When SnSe, doped with 10^20.45 cm⁻³ Na, grown at 700 °C with anion share 0.8 is calculated with r²SCAN, the log10 of the holes per cm³ is 20.50, the log10 of the compensating charge per cm³ is 17.08 and the supersaturation is -0.0975 eV.
We ran PBEsol on HfO2: the (−111) surface of monoclinic HfO2 with 3 F, 1 O and 2 H added, structure ee7ed0 and found that its energy from the start is -0.29 eV.
When Ca in GaN is calculated with HSE06 configuration-coordinate curves (equal parabolas), with PBE+U band edges corrected to HSE06, the barrier to hole capture is 0.0837 eV.
We ran a learned potential, on a structure that the potential relaxed and DFT didn't on ILu₂Ni (Pnma) and found that its volume by a learned potential, on a structure that it relaxed and DFT didn't is 25.74 Å³ per atom, its formation energy by a learned potential, on a structure that it relaxed and DFT didn't is -0.695 eV per atom and its energy above rivals by a learned potential, on a structure that it relaxed and DFT didn't is 98 meV per atom.
When CoCuZnGa2 (P3m1) is calculated with DFT (r2SCAN), the formation energy is -0.1 eV per atom.
We ran an estimate of Eu²⁺'s light (r²SCAN+U ΔSCF and a learned potential's force constants, scaled to measurement) on N₈O₆P₆Sr₃ (P-3) and found that its estimated energy of Eu²⁺'s 5d-4f emission is 2.44 eV.
We ran DFT (r2SCAN) on FeLaSi (P4/nmm) and found that its volume is 21 Å³ per atom.
When 1.15 µm of AlGaP2, doped to 1e15 cm⁻³ is calculated with DFT (PBEsol), the energy above the binaries is 4.2 meV per atom.
We ran DFT (r2SCAN) on the (0 0 1) face of Ni₄Pr₃Sr (P2₁/m) (spin-paired calculation) and found that its work function is 2.3 eV.
When Sr2LaF7 (Imm2) (element: F, temperature: 800, vacancies: 0) is calculated with PET-MAD corrected by r²SCAN, by classical dynamics, the log10 of F's tracer diffusion coefficient (or its upper limit) at 800 K in the perfect crystal, in dynamics under a potential corrected by DFT is -5.99 cm²/s and the log ionic conductivity of F (or its upper limit) at 800 K in the perfect crystal is -0.72 log₁₀ of S/cm.
When BaCuSb (P6₃/mmc) is calculated with DFT (r2SCAN), the density is 6.11 g/cm³, the energy above competing phases is -26 meV/atom, the cohesive energy is 3.67 eV/atom and the states at Fermi level is 0.05 per eV per atom.
We ran DFT (r2SCAN) on F₂STh (Cmcm) and found that its magnetic moment is 0.0 μB per atom.
We ran DFT (r2SCAN) on Ba₂Cd₂Pd₁₁Sr₂ (R-3m) and found that its density is 8.48 g/cm³, its energy above competing phases is 81 meV/atom, its cohesive energy is 3.73 eV/atom and its states at Fermi level is 0.40 per eV per atom.
When Gd₃P₄Pd₇ (C2/m) is calculated with DFT (r2SCAN), the formation energy is -1.0 eV per atom.
We ran DFT (r2SCAN) on Ge₃In₄O₁₄Ti (R-3m) and found that its binding energy of a hydrogen-like acceptor is 34.70 meV, its orbital radius of a hydrogen-like acceptor is 4.5 Å, its binding energy of a hydrogen-like donor is 2.65 meV, its orbital radius of a hydrogen-like donor is 61.0 Å and its static permittivity that screens a point charge is 45.5.
Measurements on CuIn5Se8 (P-42m) find a band gap of 1.32 eV (film). When CuIn₅Se₈ (P-42m) is calculated with hybrid DFT (HSE06), the calculated band gap is 1.1 eV.